First-principles data

Q: What does DFT-r2SCAN give for Pd7Cu2 in C2/m (remark: metallic, and in good metals electrons carry most of the heat)?
A: The bulk over shear modulus is 3.41, the longitudinal sound speed is 4.69 km/s, the transverse sound speed is 2.15 km/s, the mean sound speed is 2.43 km/s, the Debye temperature is 298 K and the minimum lattice thermal conductivity is 0.85 W/(m K).

Q: What does r2SCAN+rVV10 give for FeSb2Se4 in C2/m?
A: The nearest neighbours (Fe–Se) is 2.54 Å and the nearest neighbours (Sb–Se) is 2.63 Å.

Task: estimate the r2SCAN+rVV10 result for Rb2N2Cl in C2/m.
Answer: energy above hull 13 meV/atom, cohesive energy 3.56 eV/atom and density 2.89 g/cm³

Task: estimate the DFT-r2SCAN result for Ti2NbSi in P4/mmm.
Answer: reflectance (450 nm) 55 %, reflectance (550 nm) 58 %, reflectance (633 nm) 60 % and reflectance (650 nm) 60 %

Task: estimate the DFT-r2SCAN result for Ba2Sc3Sn4 in P21/c.
Answer: states at the Fermi level 0.22 per eV per atom

Task: estimate the DFT-r2SCAN result for Pr6Fe13Bi in I4/mcm.
Answer: states at the Fermi level 0.69 per eV per atom

Task: estimate the DFT-r2SCAN result for LaMgSi in P4/nmm.
Answer: mean Bader charge (La) 1.15 e, mean Bader charge (Mg) 1.49 e and mean Bader charge (Si) -2.64 e

Q: What does r2SCAN with spin–orbit coupling give for Ba6Bi2PN in P21/c?
A: The valence spin splitting is 0.00 meV, the valence spin splitting coefficient α is 0.00 eV Å, the conduction spin splitting is 0.00 meV and the conduction spin splitting coefficient α is 0.00 eV Å.

Task: estimate the r2SCAN shifted to the HSE06 gap result for BaBiTaO6 in P-31c.
Answer: refractive index at 589 nm (across c) 2.18 and refractive index at 589 nm (along c) 1.95

Experimentally, CsCeF5 (P21/c) has a volume of 17.29 Å³/atom (295 K, diffraction).
Task: estimate the DFT-r2SCAN result for CsCeF5 in P21/c.
Answer: volume 17 Å³ per atom

Q: What does r2SCAN+rVV10 give for Na2Mg(SO3)2·2H2O in P-1?
A: The field gradient Vzz (Na) is -1.16 ×10²¹ V/m², the field gradient's asymmetry (Na) is 0.48, the quadrupole coupling size (Na) is 2.91 MHz, the highest NQR line (Na) is 1.51 MHz, the field gradient Vzz (Mg) is 0.29 ×10²¹ V/m² and the field gradient's asymmetry (Mg) is 0.82.

Q: What does DFT-r2SCAN give for Ba3Ga4Sn4 in Immm?
A: The interband ε2 (0.5 eV) is 44, the interband ε2 (0.75 eV) is 26, the interband ε2 (1 eV) is 19, the interband ε2 (1.25 eV) is 17, the interband ε2 (1.5 eV) is 18 and the interband ε2 (2 eV) is 21.

Task: estimate the DFT-r2SCAN result for K2SnO2 in P212121.
Answer: mean Bader charge (K) 0.81 e, mean Bader charge (Sn) 1.14 e and mean Bader charge (O) -1.38 e

Q: What does DFT-r2SCAN give for RaY2Si2O7F2 in P-1?
A: The nearest neighbours (Si–O) is 1.60 Å, the nearest neighbours (Y–F) is 2.19 Å, the nearest neighbours (Y–O) is 2.22 Å and the nearest neighbours (Ra–F) is 2.67 Å.

Q: What does DFT-r2SCAN give for La3Rh2Au4 in C2/m?
A: The nearest neighbours (La–Rh) is 2.47 Å, the nearest neighbours (Rh–Au) is 2.70 Å and the nearest neighbours (La–Au) is 3.10 Å.

Task: estimate the r2SCAN shifted to the HSE06 gap result for P2SeO7 in Pa-3.
Answer: refractive index at long wavelengths 1.87, electronic permittivity 3.48, refractive index at 589 nm 1.91, Abbe number 24, onset of direct absorption at 1 per μm 4.92 eV and calculated onset above band gap 0.00 eV

Q: What does DFT-r2SCAN give for Ca6Ga5Al in Cmmm?
A: The bulk modulus is 42 GPa.

Task: estimate the DFT-r2SCAN result for Fe3NiAs2 in Pmc21.
Answer: net moment 0.0 μB per atom

Task: estimate the r2SCAN+rVV10 shifted to the HSE06 gap result for CsTl2ScCl6 in R-3.
Answer: onset of direct absorption at 1 per μm 4.97 eV, calculated onset above band gap 0.02 eV, onset of direct absorption at 10 per μm 5.09 eV, direct absorption at 589 nm 0.00 per μm and efficiency of an ideal solar cell 0.5 μm thick by direct absorption 0.0 %

Task: estimate the DFT-r2SCAN result for IrWO6 in P21/c.
Answer: plasma frequency 2.37 eV, rms Fermi velocity 4.33 ×10⁵ m/s, resistivity times mean free path 40.4 ×10⁻¹⁶ Ω m², lowest plasma frequency 0.14 eV, highest plasma frequency 2.95 eV and resistivity times mean free path along best axis 26.3 ×10⁻¹⁶ Ω m²

Q: What does DFT-r2SCAN give for Cs2AmF6 in P-3m1?
A: The calculated least direct gap is 1.31 eV and the calculated band gap with spin-orbit coupling is 1.23 eV.

Task: estimate the DFT-r2SCAN result for SrAg2Ga3 in Cmcm.
Answer: unscreened plasma energy of free electrons 3.08 eV, least unscreened plasma energy over polarisations 2.21 eV, lowest plasmon 12.17 eV, plasmonic quality −ε1/ε2 at 633 nm 0.08, sunlight absorbed by an opaque piece 37 % and daylight through a 10 nm film 15 %

Task: estimate the DFT-r2SCAN result for Ca2CuAu3Ge4 in P-4m2.
Answer: plasma frequency 5.22 eV, rms Fermi velocity 7.80 ×10⁵ m/s, resistivity times mean free path 14.7 ×10⁻¹⁶ Ω m², lowest plasma frequency 4.95 eV, highest plasma frequency 5.35 eV and resistivity times mean free path along best axis 13.6 ×10⁻¹⁶ Ω m²

Task: estimate the DFT-r2SCAN result for PdCu4Ag in F-43m.
Answer: permittivity at 633 nm (ε1) -7.1 and permittivity at 633 nm (ε2) 22